formula  case  experimental value  theory  V0 (RPBE) [Å³/atom]  RPBE formation energy [eV/atom]  largest atomic magnetic moment calculated with the RPBE functional [μ_B]
2H-CsNiF3  compare: structure  volume 17.60 Å³/atom (diffraction)  RPBE  20.62  -2.114  1.65